PBE predicts that Ta3SnO6 in P63/mcm (remark: doubtful: it includes the strain energy of another functional's geometry) has a ΔHf of -2.21 eV/atom.
PET-OMat-S (machine-learned potential) predicts that cubic cobalt(II,III) oxide ((001)-plane biaxial strain: -4.5%) has a total energy per atom referenced to zero strain of 28.78 meV per atom and a mean biaxial stress (tension positive) of -11.60 GPa.
r2SCAN predicts that Ca4CBr4 in I4/mmm has a mean atomic volume of 25.1 Å3/atom.
PET-MAD-S 1.6 (machine-learned potential) predicts that Ga2PI in R3m (remark: doubtful: it includes the strain energy of another functional's geometry) has a ΔHf of -0.21 eV/atom.
MACE-MPA-0 (machine-learned potential) gives HfSnS4 in Imma a bulk elastic modulus of 42 GPa.
PBEsol gives MgScCH in P4/mmm (remark: without LO-TO splitting) a highest Γ-point phonon frequency of 1119 cm^-1.
HSE06+D3(BJ)-ATM predicts that GaMgNaO3 in C2/c has a calculated bandgap energy of 3.98 eV.
r2SCAN predicts that AlScN2 in P-6m2 has a ΔHf of -1.61 eV/atom.
r2SCAN gives Nb2Ta2HfN5 in I4/mmm a ΔHf of -1.25 eV/atom.
PBE+U gives K3GdP2O8 in P21/m a magnetic moment of 0.50 μB/atom. As measured, it has a saturation moment per atom of 0.4807 μB (powder, in a saturating field, 1.8 K, saturation of M(H) up to 7 T).
PBE+D3 predicts that w-boron nitride (-1% [11-20] uniaxial strain) has a total energy per atom referenced to zero strain of 1.728 meV per atom and a σ_uniaxial (tensile > 0) of -9.415 GPa.
PBEsol predicts that hcp palladium has a mean atomic volume of 14.7 Å3/atom. In experiments on Pd (Fm-3m), the volume is 14.75 Å³/atom (diffraction).
AM05 gives SbO in Pm-3m (remark: doubtful) a N(E) within ~0.2 eV of EF of 0.226 states/eV per atom.
PBEsol predicts that SrTiO3 (strontium titanate) in P4mm (under an applied pressure of 5 GPa) (remark: without LO-TO splitting) has a highest Γ-point phonon frequency of 565 cm^-1. In the lab, SrTiO3 (cubic perovskite, Pm-3m) at ambient pressure shows a highest zone-centre phonon of 544 cm⁻¹ (single crystal, 300 K, infrared ellipsometry).
PBEsol predicts that MgCd2ZnO4 in Amm2 has an a-axis lattice constant of 3.370 Å, a b-axis lattice constant of 6.722 Å, a unit-cell parameter c of 9.791 Å, a ρ of 5.667 g/cm^3, a mean NN distance of 2.032 Å and a minimum first-shell distance around O of 1.979 Å.
PBEsol predicts that AgCu4NiSn2 in Amm2 (+0.5% biaxial strain in the (100) plane) has a mean atomic volume of 14.4 Å3/atom.
r2SCAN predicts that CrScMg4O7 in P63/mmc has a maximum site-projected spin moment of 2.890 μB.
PET-OMat-S (machine-learned potential) predicts that Al4TeSeS2 in Pm has a modulus of rigidity (Hill average) of 15.01 GPa, an E_Hill of 39.11 GPa, a VRH Poisson's ratio of 0.303, an isotropic aggregate VP of 4.269 km s⁻¹, an aggregate shear-wave velocity VS of 2.271 km s⁻¹ and a Debye temperature ΘD from the average sound velocity of 251.8 K.
PBE gives TiZrN in Pmn21 a ρ of 5.917 g/cm^3, a mean NN distance of 2.152 Å, an a-axis lattice constant of 3.176 Å, a b-axis lattice constant of 5.217 Å, a unit-cell parameter c of 5.185 Å and an average nearest-neighbor distance at the 3-coordinate Zr site of 2.266 Å.
PBE gives MnFePt6 in P4/mmm a magnetic moment of 1.10 μB/atom.
PBEsol gives Mg3Sb2P4 in P-43m (+2.4% biaxial strain in the (001) plane) a N(E) within ~0.2 eV of EF of 0.221 states/eV per atom and a mean biaxial stress (tension positive) of 1.468 GPa.
r2SCAN gives Sn2CGe in P-6m2 (remark: doubtful) a Fermi-surface average of vF of 5.053 10⁵ m/s.
r2SCAN gives NiTlNaO2 in P21/c a maximum site-projected spin moment of 1.560 μB.
PBEsol gives Mn5O8 in C2/m (remark: doubtful: this method may have relaxed the cell to another structure than the given one) a minimum first-shell distance around O of 1.860 Å and a longest O–neighbour distance in the first coordination sphere of 2.079 Å.